Calculated properties

| compound | symmetry | system | functional | remark | result | expt. |
|---|---|---|---|---|---|---|
| Cu3In | P63/mmc | - | WC | - | computed band gap 0.00 eV | - |
| monoclinic intermetallic Ti₃Mo₅(010) slab | C2/m | 6.7 Å film | GGA-PBEsol | - | work function 4.75 eV | - |
| trigonal Pb₅SnS₅Se | P3m1 | silver replacing tin, 1 in 4 | SevenNet-0 (machine-learned potential) | - | substitution energy 0.67 eV | - |
| tetragonal intermetallic V₃Cr₂Ru | P4/mmm | - | GGA-PBEsol | without LO-TO splitting | highest zone-center phonon 349 cm⁻¹ | - |
| hexagonal intermetallic HfMnPd₆ | P6₃/mmc | vanadium replacing manganese, 1 in 4 | GGA-PBEsol | - | density of states within about 0.4 eV of the Fermi level 0.590 states/eV per atom; spin polarisation near the Fermi level 24.44 %; net spin moment of the cell 12.29 μB; largest spin moment on one atom 3.943 μB | - |
| Mg2RuGa | P63/mmc | - | r²SCAN | - | density of states within about 0.4 eV of the Fermi level 0.508 states/eV per atom | - |
| t-zirconia | - | silver replacing zirconium, 25% Ag | r²SCAN | - | computed widest gap near the Fermi level 2.478 eV; computed gap between filled and empty levels 0.000 eV | undoped ZrO2 (tetragonal, P42/nmc): band gap = 5.8 eV |
| tetragonal PdNi₂Si₃ (palladium nickel silicide) | P4mm | tin replacing silicon (site 1 of 6), 1 in 24 | MACE-MPA-0 (machine-learned potential) | - | substitution energy 1.11 eV | - |
| monoclinic HfTiSnS₆ (hafnium titanium tin sulfide) | Cm | - | r2SCAN0 | doubtful: it includes the strain energy of another functional's geometry | energy of mixing from HfSn2S6 and HfTi2S6 in the C2/m structure 15.98 meV/atom | - |
| Fe5CoPt4 | Pmmm | - | EAM (force field) | - | volume 12.5 Å³ per atom | - |
| cubic intermetallic ScTaFe₄ | F4̄3m | neutral tantalum-site vacancy, 24-atom cell, from the pure elements | GGA-PBEsol | - | formation energy 2.97 eV | - |
| monoclinic intermetallic La₆AgGa | C2/m | platinum replacing silver, 1 in 4 | r²SCAN | - | substitution energy -1.63 eV | - |
| Pd8Al2Sb | C2/m | (100) surface, 6.6 Å film | SevenNet-l3i5 (machine-learned potential) | - | surface energy 1.57 J/m² | - |
| hexagonal intermetallic WAl₅ | P6₃22 | iridium replacing tungsten, 1 in 8 | r²SCAN | - | lattice constant a 4.862 Å; lattice constant c 8.823 Å; mean distance from the doped site to its 12 nearest neighbours 2.775 Å; change in volume per atom -0.368 % | - |
| tetragonal ZnHfN₂ (zinc hafnium nitride) | I4̄2d | (110) surface plane, 8.3 Å film | MACE-MPA-0 (machine-learned potential) | - | surface energy 1.57 J/m² | - |
| bixbyite lanthanum oxide | - | - | r²SCAN | doubtful: it includes the strain energy of another functional's geometry | formation energy -3.75 eV per atom | La2O3 (A-type hexagonal, P-3m1): formation enthalpy = -1793.7 kJ/mol |
| monoclinic Y₂Ti₂Ga₂B (yttrium titanium gallium boride) | C2/m | - | r²SCAN | - | mean distance from Ti to its nearest neighbour 2.120 Å | - |
| orthorhombic MgHg₂Te₃ (magnesium mercury telluride) | Cmc2₁ | (100) surface plane, 6.9 Å film | GGA-PBEsol | - | ionization energy 5.54 eV | - |
| Mg2Si | Fm-3m | - | r2SCAN0 | - | volume 20.9 Å³ per atom | volume = 21.34 Å³/atom (diffraction) |
| monoclinic SnPt₃S₈ (tin platinum sulfide) | P2/m | nanosheet, 1 layer | HSE06+D3 | - | electron affinity 4.43 eV | - |
| trigonal SrCa₂Te₃ (strontium calcium telluride) | P3̄m1 | - | GAM | - | mean electronic relative permittivity 6.290; long-wavelength refractive index (mean over directions) 2.508; birefringence (extraordinary less ordinary index) 0.003 | - |
| orthorhombic Au₇InSn₂Sb₂ (gold indium tin antimonide) | Fmmm | gallium replacing gold (6-fold site), 1 in 14 | r²SCAN | - | lattice constant a 5.850 Å; lattice constant b 5.839 Å; lattice constant c 32.44 Å; mean distance from the doped site to its 6 nearest neighbours 2.858 Å; change in volume per atom -0.028 % | - |
| rhombohedral Ti₇C₂N₅ | R3̄m | oxygen replacing nitrogen (site 2 of 3), 6.67% O | HISS | - | density of states within about 0.4 eV of the Fermi level 0.217 states/eV per atom | - |
| KNa2Sb | Fm-3m | (110) surface, 5.4 Å film | rev-vdW-DF2 | doubtful: it includes the strain energy of another functional's geometry | surface energy 0.35 J/m² | - |